We ran DFT (LDA) on ScAgC2 [P4/nmm] (at 6 GPa) and found that its volume per atom is 11.7 Å3/atom.
When La2MnFeO6 [Fm-3m] is calculated with DFT (PBE), the volume per atom is 11.9 Å3/atom.
We ran SevenNet-l3i5 (machine-learned potential) on Na3VO4 (trisodium orthovanadate) [I-42m] (under biaxial strain of +1.6% in the (001) plane) and found that its volume per atom is 15.7 Å3/atom.
When CoAl3 [Pm-3m] (-1.5% uniaxial strain along [111]) is calculated with MEAM (force field), the volume per atom is 13.7 Å3/atom.
When MnSe (manganese monoselenide) [P63/mmc] is calculated with DFT (r2SCAN), the volume per atom is 19.7 Å3/atom. In the lab, MnSe (P63mc) shows a volume of 24.70 Å³/atom (diffraction).
When LaPt2Ge2 [I4/mmm] (P = 8 GPa) is calculated with DFT (LDA), the volume per atom is 17.8 Å3/atom.
We ran DFT (r2SCAN) on BaSrNbPbO6 [Pmmm] and found that its volume per atom is 15.4 Å3/atom.
When AgNiPBr [R3m] is calculated with DFT (PBEsol), the volume per atom is 17.7 Å3/atom.